Calculated properties

cubic GdB6 (Pm-3m, no. 221) | BLYP | a-axis length: 4.141 Å [measured: a = 4.13 Å (CaB6 type (D21))]
alpha-NaFeO2-type KBiSe2 | LAK | volume: 31.5 Å^3/atom [measured: volume 30.22 Å³/atom (298 K, diffraction)]
trigonal Ba3Bi2TeO9 (P-3c1, no. 165) | GGA-PBE | ΔE_f: -1.91 eV per atom
rhombohedral LiNO3 (R-3c, no. 167) | BEEF-vdW | ΔE_f: -0.95 eV per atom [measured: formation enthalpy -483.1 kJ/mol, or -1.001 eV/atom (298 K)]
orthorhombic TlTiO(PO4) (Pna2_1, no. 33) | r2SCANh | static relative permittivity: 23.2
perovskite KCoF3, based on the r2SCAN crystal structure | PBEsol+U (remark: on the structure from r²SCAN, of the electrons alone, at long wavelengths) | refraction index: 1.60 | birefringence: 0.000 [measured: refractive index 1.475 (at 589 nm)]
C15 ScAl2 (Fd-3m, no. 227) | MS2 | a-axis length: 7.552 Å [measured: a = 7.58 Å (powder XRD)]
rock-salt EuSe (Fm-3m) | r²SCAN | volume: 28.7 Å^3/atom [measured: volume 29.66 Å³/atom (diffraction)]
orthorhombic GdFeO3 | rVV10, under hydrostatic pressure | bulk elastic modulus: 168 GPa [measured: bulk modulus 182.9 GPa (orthorhombic perovskite, single crystal, high-pressure single-crystal X-ray diffraction)]
lacunar spinel GaV4S8 (F-43m, no. 216) | r2SCAN+rVV10 | ΔE_f: -1.16 eV per atom
C15 ZrMo2 | optB88-vdW | ΔE_f: -0.14 eV per atom [measured: formation enthalpy -17.4 kJ/mol (powder, high-temperature direct synthesis calorimetry)]
CsCl-type TmZn | HSEsol | bulk elastic modulus: 72 GPa [measured: bulk modulus 70.7 GPa (300 K)]